Cd1 Co3 O4 [P-4m2, No. 115] by PET-OMat-S (machine-learned potential) (remark: not the ground state; without LO-TO splitting) => highest phonon wavenumber at q = 0 (without LO–TO splitting) 497 1/cm
Cl1 Ga1 S1 [R3m, No. 160] by HSE06+D3(BJ) => computed band gap 4.0 eV
Cu1 Ge2 Zr1 [P4/nmm, No. 129] by OFR2 => density of states within about 0.2 eV of the Fermi energy 0.413 states/eV per atom
InSc2AlSb4 [R3m] by SevenNet-0 (machine-learned potential) => mean atomic volume 34 Å3/atom
tialite (Al2TiO5), +1.5% biaxial strain in (100), no Poisson relaxation by DFT-PBEsol (remark: without LO-TO splitting) => highest phonon wavenumber at q = 0 (without LO–TO splitting) 839 1/cm
Br6 I1 Na1 [R-3, No. 148] by DFT-PBEsol => bulk modulus B 13 GPa
Au1 Cs1 Mn1 Te2 [Cmme, No. 67] by MACE-MPA-0 (machine-learned potential) (remark: not the ground state) => modulus of rigidity (Hill average) 6.37 GPa, polycrystalline Young's modulus (Hill) 16.81 GPa, Voigt-Reuss-Hill Poisson ratio ν_VRH 0.320, aggregate compressional wave velocity VP 2.032 km s⁻¹, aggregate shear-wave velocity VS 1.045 km s⁻¹, elastic-constant Debye temperature TD 105.1 K
Co1 Rh1 V1 Zn1 [I-4m2, No. 119], external pressure of 20 GPa by hybrid DFT (HSE06) => computed band gap 0.0 eV
Ba1 Cd1 O1 Se1 [P63mc, No. 186], biaxial ε∥ = -0.75%, (0001) plane by hybrid DFT (HSE06) => computed lowest direct band-gap energy E_dir 2.656 eV
SrCaTe6 [P-4] by DFT (r2SCAN) (remark: without LO-TO splitting) => highest phonon wavenumber at q = 0 (without LO–TO splitting) 167 1/cm
tungstenite (WS2) [P63/mmc, No. 194] by r2SCAN+D3(BJ) => unit cell dimension a 3.169 angstrom, unit cell dimension c 12.39 angstrom, density 7.641 g/cm^3, average nearest-neighbor distance 2.405 angstrom, smallest first-neighbour distance of sulfur 2.405 angstrom, maximum first-shell S–neighbour separation r_max 2.405 angstrom [measured: a = 3.153, c = 12.323 Å (2H, X-ray diffraction), density = 7.5 g/cm³ (C7)]
As4 B3 In1 [Cm, No. 8] by DFT-PBEsol => mean atomic volume 17 Å3/atom
Al1 As5 B1 Ga3 [R3m, No. 160] by GFN1-xTB (tight binding) (remark: without LO-TO splitting) => highest phonon wavenumber at q = 0 (without LO–TO splitting) 601 1/cm
half-Heusler HfIrSb by r2SCANh => mean atomic volume 21 Å3/atom
ordered Sc0.5In0.5N [R-3m, No. 166] by optB86b-vdW => mean atomic volume 12 Å3/atom
La2CuAsS5 [Ima2] by HISS => electron effective mass 0.57 m0